Calculated properties

Q: What does PET-OMat-S (machine-learned potential) give for PbSi3Ge4 in P3m1?
A: The C44 is 30.29 GPa, the ν (Hill average) is 0.263, the polycrystalline longitudinal sound velocity is 4.491 km/s, the polycrystalline transverse sound velocity is 2.548 km/s and the θ_D from the mean sound velocity is 290.8 K.

Task: estimate the HSE06+BSE result for ordered Hf0.5Zr0.5GeO4 in I-4m2, no. 119 ((100) biaxial strain, ε = -1.5%).
Answer: index of refraction at 589 nm (excitons included) 2.069

Task: estimate the MACE-MPA-0 (machine-learned potential) result for Cu4PtAl5 in P4/mmm, no. 123.
Answer: heat of formation -0.33 eV per atom

Q: What does SevenNet-0 (machine-learned potential) give for SrAl2O4 in Pnma, no. 62 (at 2.5 gigapascals)?
A: The mean atomic volume is 10.3 Å^3/atom.
As measured, SrAl2O4 (P21) at ambient pressure has a volume of 13.71 Å³/atom (diffraction).

Task: estimate the PBEsol result for VPtGe in P21/m, no. 11 (remark: without LO-TO splitting).
Answer: highest optical phonon frequency at Γ 316 1/cm

Q: What does HSE06 give for Zr4CuAg in P4/mmm, no. 123 (using the Zr4AuAg cell parameters)?
A: The calculated band-gap energy is 0.00 eV.

Task: estimate the r2SCAN result for irarsite (IrAsS) in P213.
Answer: calculated minimum direct band gap 2.375 eV

Task: estimate the PBEsol result for Zn2Cu in P4/nmm, no. 129.
Answer: calculated band-gap energy 0.00 eV

Task: estimate the HSE06 result for Au5Sn in R32 (at 10 GPa).
Answer: electronic density of states near the Fermi level (within about 0.2 eV) 0.195 states/eV per atom

Task: estimate the BEEF-vdW result for ScTiFe4 in F-43m, no. 216 (remark: doubtful).
Answer: heat of formation -0.26 eV per atom

Q: What does TM give for Ti2Sn2O7 in C2/m?
A: The directionally averaged hole effective mass (harmonic mean) is 0.372 m_e.

Q: What does WC give for AlB3N4 in P-4m2, no. 115 (+3% axial strain in the [110] direction)?
A: The calculated band-gap energy is 2.99 eV.